First-principles data

With GGA-PBEsol, we obtain for Br5CdClRbY [P1, No. 1] (-1% uniaxial strain along [001]) an ε(0) of 7.

Calculations on aluminium arsenate (AlAsO4) [F-43m, No. 216] with HSE06 hybrid DFT (remark: doubtful: two programs disagree under PBEsol) yield a calculated VBM–CBM gap of 6.1 eV.

Calculations on AgCa2In [P4/mmm, No. 123] with GGA-PBEsol yield a C33 of 59.39 GPa, a C44 of 33.17 GPa, a direction-averaged Drude plasma frequency of 5.743 eV, a free-carrier plasma energy in the ab plane of 5.835 eV, an intraband plasma energy for polarisation parallel to the c axis of 5.556 eV and a direction-averaged ρλ of 11.27 10⁻¹⁶ Ω m².

Calculations on HfZrN [Pmn21] with SOGGA yield a D(E) averaged from about 0.2 eV below to about 0.2 eV above EF of 0.458 states/eV per atom.

Calculations on FeGaRhZr [F-43m, No. 216] (at 9 GPa) with GGA-PBEsol yield a volume per atom of 14 Å³/atom.

With HSEsol, we obtain for Co2MnSn [P4/mmm, No. 123] a net magnetization of 1.6 μB per atom. When Co2MnSn (Fm-3m) is measured, the saturation moment per atom is 1.27 μB.

Calculations on Cu2Si [P-62m, No. 189] with r2SCAN meta-GGA yield a phonon-limited in-plane resistivity ρab at room temperature of 15.57 μΩ cm, a phonon contribution to the c-axis resistivity at room temperature of 17.73 μΩ cm, a total EPC strength λ of 0.334 and an average distance an electron travels between collisions at room temperature of 11.30 nm.

With rev-vdW-DF2, we obtain for As2Ga5N3 [R3m, No. 160] (remark: doubtful: it includes the strain energy of another functional's geometry) an enthalpy of formation of -0.2 eV per atom.

Calculations on zinc-blende CdTe [F-43m] (+1.6% uniaxial strain along [110], other dimensions held) with PBEsol+D3 yield a wavenumber of the lowest-lying optical phonon at the Brillouin zone centre (negative if imaginary) of 155.5 cm-1.

With mTASK, we obtain for AgIn5Te8 [P-42m] a calculated minimum direct band gap of 1.280 eV. Experiment gives AgIn5Te8 (alloy, I-42m) a band gap of 0.99 eV (UV-vis absorption).

Calculations on HfO3Sn [R3m, No. 160] (-4.5% biaxial strain in the (0001) plane, other dimensions held) with HSE06 hybrid DFT yield a calculated VBM–CBM gap of 3.6 eV.

With GGA-PBEsol, we obtain for ScZrN [P-6m2] a wavenumber of the lowest-lying optical phonon at the Brillouin zone centre (negative if imaginary) of 44.86 cm-1, a phonon-limited in-plane resistivity ρab at room temperature of 28.38 μΩ cm, a phonon contribution to the c-axis resistivity at room temperature of 158.7 μΩ cm, a total EPC strength λ of 0.286 and an average distance an electron travels between collisions at room temperature of 12.15 nm.

Calculations on RbZnInBr6 [P312] with GGA-PBEsol yield a volume per atom of 34 Å³/atom.

With SOGGA11, we obtain for SrScZn4 [Pmmm] (on the lattice of CaScZn4) a calculated VBM–CBM gap of 0.0 eV.

With GGA-PBEsol, we obtain for Ga4In2PSb5 [Cm, No. 8] a polycrystalline longitudinal sound velocity of 3.981 km/s, a transverse sound velocity vt of the polycrystalline aggregate of 2.228 km/s and a Debye temperature from elastic constants of 240.9 K.

Calculations on CuMo4Nb3 [I4/mmm, No. 139] with vdW-DF-cx yield a D(E) averaged from about 0.2 eV below to about 0.2 eV above EF of 0.921 states/eV per atom.

Calculations on nickel monosilicide (NiSi) [Pmmn, No. 59] (+2.25% shear strain between [001] and [010]) with HSE06 hybrid DFT yield a calculated VBM–CBM gap of 0.0 eV. Measurements on unstrained NiSi (Pnma) find a band gap of 0 eV (a metal, no gap).

Calculations on CaPtAs2O8 [C2/m] (+2% biaxial strain in the (001) plane) with r2SCAN meta-GGA yield a wavenumber of the lowest-lying optical phonon at the Brillouin zone centre (negative if imaginary) of 75.56 cm-1, an average electronic part of the relative permittivity of 3.991 and a n_avg (long-wavelength limit, mean over directions) of 1.998.

With HSEsol, we obtain for MoPt2-type VPt2 [Immm] a D(E) averaged from about 0.2 eV below to about 0.2 eV above EF of 0.468 states/eV per atom and an average vF of 6.785 10⁵ m/s.

Calculations on AuO4Sb [C2/c, No. 15] with DFT-LDA yield an electron effective mass of 0.82 m0.

Calculations on MgCdS2 [R3m] (at 1.5 GPa) with HSE12 yield a calculated VBM–CBM gap of 3.4 eV.

Calculations on BaMgO2 [P4/nmm, No. 129] with r2SCAN meta-GGA yield an electron effective mass of 0.52 m0.

With DFT-LDA, we obtain for MgZn5S2Se4 [Cm] a volume per atom of 21 Å³/atom.

Calculations on BaO6Se2Sr [R-3, No. 148] (+1.5% uniaxial strain along [1-100]) with r2SCAN meta-GGA yield an E_strained − E_unstrained of 0.747 meV/atom and a tension-positive uniaxial stress of 0.908 GPa.